Computed values

1. Cu$_2$ScAlO$_4$ (R-3m, #166), superlattice with 1/1 periodicity: DD-RSH-CAM calculated band gap 4.24 eV
2. 3R-MoSe$_2$, under uniaxial strain of +1.5% in the [1-100] direction, other dimensions fixed: DD-RSH-CAM calculated band gap 1.43 eV; vs measured: MoSe2 (3-layer polytype, R3m): optical gap = 1.4 eV (nanostructure, 2 layers, 4 K, photoluminescence)
3. Au2In2Sb (P-3m1): HSE calculated band gap 0.00 eV
4. Ta$_2$TiMoSi$_4$ (Pmm2, #25): r²SCAN calculated band gap 0.00 eV
5. Ag$_2$TaAsO$_6$ (P-1, #2), same cell size and shape as Ag$_2$VAsO$_6$: TASK calculated band gap 2.76 eV
6. CaZnGa2Al (I-4m2), -1.5% biaxial strain in the (001) plane: r²SCAN+SOC calculated band gap 0.00 eV
7. Ti$_3$HfCN$_3$ (P4mm, #99): r²SCAN+SOC calculated band gap 0.00 eV
8. AlInWO6 (P312, trigonal), +2% biaxial strain in (10-10), no Poisson relaxation: WC calculated band gap 2.16 eV
9. ZrAs2O6F2 (P-3m1): GW (G0W0 from HSE06) calculated band gap 7.47 eV
10. Al2Sn2Se3S (Fmm2), -1.5% uniaxial strain along [010]: HSE calculated band gap 0.00 eV
11. NaLiAg$_2$HfS$_4$ (P-42m, #111), +2% (001) biaxial strain: GW (G0W0 from r²SCAN) calculated band gap 3.03 eV
12. ZnO (P6$_3$mc, #186), -0.5% (11-20) biaxial strain: HSE calculated band gap 2.41 eV; vs measured: unstrained ZnO (phase not stated): band gap = 3.37 eV (direct, bulk, approximate)